| crystal | symmetry | system | lab value | theory | remark | volume per atom [Å³ per atom] |
|---|---|---|---|---|---|---|
| Sc2NbO5 | Cmc2_1 | - | - | MACE-MPA-0 (machine-learned potential) | - | 13.4 |
| BaTiO2S | P4/mmm | - | - | MACE-MPA-0+D3(BJ) (machine-learned potential) | - | 16.0 |
| ordered Mg0.25Zn0.75O | P3m1 | (0001) in-plane biaxial strain of -0.5% | - | PBE | - | 12.3 |
| NaMnF3 (sodium trifluoromanganate) | Pm-3m | - | NaMnF3 (Pnma): volume = 12.76 Å³/atom (diffraction) | r2SCAN | not the ground state | 14.1 |
| K2TaBiO6 | P4/mmm | - | - | PET-MAD-S 1.6 (machine-learned potential) | - | 13.7 |
| Sr2LaRuO6 | R-3 | -1.5% biaxial strain in the (11-20) plane | - | PBE | - | 14.8 |
| K2BaGeO4 | I-4 | external pressure of 12 GPa | - | WC | - | 15.5 |
| HoIr2Sn2 | I4/mmm | - | - | MACE-MPA-0 (machine-learned potential) | - | 21.2 |
| YIn2N3 | Immm | - | - | PBE | - | 13.6 |
| NbWO4 | P-6m2 | - | - | PBE+D3(BJ) | - | 11.9 |
| Co4NiGe | P-6m2 | external pressure of 7.5 GPa | - | r2SCAN | - | 10.9 |
| ordered SnS1.5Se0.5 | P3m1 | - | - | MACE-MPA-0+D3(BJ) (machine-learned potential) | - | 23.3 |
| cubic cadmium(II) sulfide | F-43m | - | volume = 24.81 Å³/atom (diffraction) | PW91 | - | 26.1 |
| InAl2As3 | P3m1 | +1.6% uniaxial strain along [0001] | - | GFN1-xTB (tight binding) | - | 23.3 |
| YCd3 | Fm-3m | - | volume = 25.45 Å³/atom (diffraction) | SevenNet-0 (machine-learned potential) | - | 23.3 |
| Ba2AgSi3 | Fddd | -2.4% uniaxial deformation along [001] | unstrained Ba2AgSi3 (Fddd): volume = 26.30 Å³/atom (diffraction) | PET-OMat-S+D3(BJ) (machine-learned potential) | - | 25.5 |
| SrPtSb | P-6m2 | (0001) in-plane biaxial strain of +0.75% | - | PBE | - | 27.8 |
| ScBN2 | P-6m2 | - | - | PBEsol | - | 10.2 |
| Pd3AgCuIn | P3m1 | - | - | LDA | - | 14.7 |
| Pt2Si (diplatinum silicide) | P-62m | +1.2% uniaxial deformation along [0001] | unstrained Pt2Si (I4/mmm): volume = 15.49 Å³/atom (diffraction) | PET-OMat-S (machine-learned potential) | - | 14.9 |
| Zr2CoNiIn | Cmmm | +1.5% biaxial strain in the (001) plane | - | PET-OMat-S (machine-learned potential) | - | 17.5 |
| LaNi2GaSi | I4mm | - | - | PBE | - | 17.3 |
| Ba2MnFeO6 | P4/mmm | - | - | MACE-MPA-0 (machine-learned potential) | - | 13.0 |
| CuBiF4 | R-3m | external pressure of 7.5 GPa | - | PET-OMat-S (machine-learned potential) | - | 13.3 |